First-principles data

EAM (force field) predicts that a (0001) slab of Ti4Al3 (P63/m, #176) (film thickness 11.2 Å) has a specific surface energy of 1.07 J m⁻².
vdW-DF predicts that Ag_Mn in SrCaMnSe3 (Cmcm, #63) (1 out of 6) (remark: not the ground state) has a M_tot per cell of 24 Bohr magnetons and a maximum local spin moment of 4.183 Bohr magnetons.
HSE06 predicts that In_Sn in Zr3Nb2Sn3 (P63/mcm, #193) (1 out of 12) has a near-Fermi-level density of states (DOS, window half-width ≈ 0.4 eV) of 0.500 states/eV per atom.
PBEsol gives Bi_Se in Be3ZnSe4 (P-43m, #215) (1 out of 32) a calculated width of the largest electronic gap close to EF of 1.378 eV and a calculated highest occupied to lowest unoccupied eigenvalue gap of 0.087 eV.
PBEsol gives Zr3AlC2 MAX phase (P63/mmc) a near-Fermi-level density of states (DOS, window half-width ≈ 0.4 eV) of 0.317 states/eV per atom.
HSEsol predicts that a (100) slab of Li2BaSiTe4 (I-42m, #121) (film thickness 15.0 Å) (remark: doubtful: it includes the strain energy of another functional's geometry) has a specific surface energy of 0.34 J m⁻².
PBEsol gives Sc_Zr in Zr4RhCo (I422, #97) (1 out of 16) a near-Fermi-level density of states (DOS, window half-width ≈ 0.4 eV) of 1.234 states/eV per atom.
HSE06 predicts that Be_Mg in beta-NaFeO2-type MgSiN2 (1 out of 8) has a substitution energy of 0.52 eV.
PET-OMat-S (machine-learned potential) gives Mg2CdZn2Se5 (I-4m2, #119) a C44 of 25.53 GPa, a Poisson's ratio (Voigt–Reuss–Hill average) of 0.324, a longitudinal acoustic velocity (polycrystalline average) of 4.109 km s⁻¹, a vt (polycrystal) of 2.095 km s⁻¹ and an elastic Debye temperature θD of 235.5 K.
HSE06 gives MgAu6Ag (P-6m2) a near-Fermi-level density of states (DOS, window half-width ≈ 0.4 eV) of 0.254 states/eV per atom.
r2SCAN predicts that S_O in Ba2TiMoO6 (I4/mmm, #139) (1 out of 18) has a substitution energy of 4.21 eV.
PBEsol predicts that a (001) slab of MgIr2O6 (P42/mnm, #136) (film thickness 9.3 Å) has a specific surface energy of 2.45 J m⁻².
HISS gives the (100) surface of Fr2PtH2 (I4/mmm) (8.8 Å film) a VBM depth below vacuum of 2.43 eV.
PET-MAD-S 1.6 (machine-learned potential) gives Pb_In (next to 6 Pd) in Y2PtPd3In2 (P3m1, #156) (1 out of 8) a substitution energy of 0.48 eV.
HSE06 predicts that a (110) slab of double perovskite NaBa2O6I (film thickness 11.7 Å) has an average nearest-neighbor distance ⟨dNN⟩ of 2.084 angstrom, a separation of the film's two opposite outermost atomic planes of 11.15 angstrom and a minimum nearest-neighbour distance of 1.828 angstrom.
r2SCAN predicts that V_Ru^0 (14-fold site) in Ru2RhNi2Al5 (P4mm, #99) (40 atoms/cell) has a near-Fermi-level density of states (DOS, window half-width ≈ 0.4 eV) of 0.387 states/eV per atom.
r2SCAN predicts that TiMnFeAl (F-43m, #216) (remark: doubtful) has a near-Fermi-level density of states (DOS, window half-width ≈ 0.4 eV) of 0.560 states/eV per atom, a degree of spin polarisation around EF of -9.99 % and a maximum local spin moment of 3.330 Bohr magnetons.
PBEsol gives a film with its surfaces parallel to the (100) planes of VPd2 (slab thickness of about 12 Å) an electron work function of 4.45 eV.
r2SCAN gives SrAuSn (P-6m2, #187) a near-Fermi-level density of states (DOS, window half-width ≈ 0.4 eV) of 0.321 states/eV per atom.
HSE06 gives V_Sn^0 in ZnSn4 (C2/c, #15) (30-site supercell, μ_Sn at the Sn-rich limit) (remark: doubtful: it includes the strain energy of another functional's geometry) a formation energy of 0.17 eV.
HISS predicts that the (100) surface of Ta6Nb5 (C2/m) (5.9 Å film) has an electron work function of 3.54 eV.
PBEsol predicts that Sb_Se^0 (site 1 of 2) in Y6Ge2SbSe3 (P-1, #2) (36 atoms/cell) has a near-Fermi-level density of states (DOS, window half-width ≈ 0.4 eV) of 0.216 states/eV per atom.
r2SCAN gives Sr_K (14-fold site) in K3Sb2 (C2/c, #15) (1 out of 18) a unit cell dimension a of 9.165 angstrom, a lattice constant b of 9.566 angstrom, a lattice parameter c of 9.168 angstrom, an avg. dopant–NN distance (14 neighbors) of 3.965 angstrom and a relative variation of the volume per atom of -1.454 %.
r2SCAN+rVV10 gives Pt_Ni^0 (next to 1 Ge and 5 Si) in PtNi5GeSi5 (Pm, #6) (pure-element reservoirs, 24-atom supercell) a formation energy of -0.21 eV.
rVV10 predicts that a sheet of USeO5 (P21/m) (2 layers) (remark: doubtful) has an electron effective mass m* of 9.25 m_e.
r2SCAN gives Zr2Ni2Au (P4/mbm, #127) a near-Fermi-level density of states (DOS, window half-width ≈ 0.4 eV) of 0.666 states/eV per atom.
DSH predicts that Cu2MnSiS4 (I-42m, #121) has a calculated width of the largest electronic gap close to EF of 3.211 eV, a calculated highest occupied to lowest unoccupied eigenvalue gap of 3.211 eV and a maximum local spin moment of 4.576 Bohr magnetons. Experiment gives Cu2MnSiS4 (Pmn21) an ordered moment of 4.1 μB (for Mn, give or take 0.1, at 2 K, by neutron diffraction, on a powder).
r2SCAN predicts that a (010) slab of Pb2HgS3 (C2/m, #12) (film thickness 14.8 Å) has a calculated minimum direct energy gap of 1.187 eV.
HSE06 predicts that Nb3VGa2C2 (P3m1, #156) has a near-Fermi-level density of states (DOS, window half-width ≈ 0.2 eV) of 0.385 states/eV per atom.
PBEsol predicts that Sr6Cu5AgZn6 (P-6) has a formation energy of -0.07 eV/atom.
r2SCAN+SOC gives As_i^0 in Sc5As3 (P63/mcm, #193) (32-site supercell, μ_As at the As-rich limit) a formation energy of -1.53 eV.
r2SCAN predicts that Ga_Al^0 (site 3 of 3) in GaAl3N4 (Cc, #9) (pure-element reservoirs, 32-atom supercell) has a formation energy of 1.93 eV.